Simulation summary

| formula | space group | method | remark | volume [Å³/atom] | measured |
|---|---|---|---|---|---|
| Ge2Sb2Te5 | Cm | PBEsol | doubtful: the k-mesh, or the interpolation on it, may be too coarse | 30.3 | - |
| Mg3ZnCd2S3Se3 | P31m | r2SCAN+D3(BJ)-ATM | - | 24.4 | - |
| Ge | Ia-3 | Tersoff (force field) | - | 21.0 | Ge (Fd-3m): volume 22.64 Å³/atom (298 K, diffraction) |
| Ga3In3P3Sb2As | Cm | PBEsol | - | 25.8 | - |
| Pt | Fm-3m | PET-OMAD-S (machine-learned potential) | - | 15.0 | volume 15.08 Å³/atom (diffraction) |
| ZrHfSe4 | R-3m | PBE | - | 22.2 | - |
| WNbS2Se2 | Cm | PBE+D3(BJ) | - | 19.0 | - |
| PdSe2 | Pa-3 | PBEsol | - | 19.4 | PdSe2 (Pbca): volume 21.20 Å³/atom (diffraction) |
| AlInN2 | P3m1 | LDA | - | 12.6 | - |
| GaAl4P3As2 | Imm2 | PBE | - | 21.9 | - |
| CdMgO2 | P3m1 | SevenNet-0 (machine-learned potential) | - | 14.6 | - |
| HfS2 | P63mc | PBE+D3(BJ) | - | 21.9 | - |
| Hf2PbSrSi6O18 | P312 | SevenNet-0 (machine-learned potential) | - | 14.0 | - |
| ZnCu2 | I4/mmm | PET-OMat-S (machine-learned potential) | - | 12.6 | - |
| Fe2Co | Cmmm | MEAM (force field) | - | 11.7 | - |
| MgV2O6 | Amm2 | PBE | - | 15.4 | MgV2O6 (C2/m): volume 11.28 Å³/atom (diffraction) |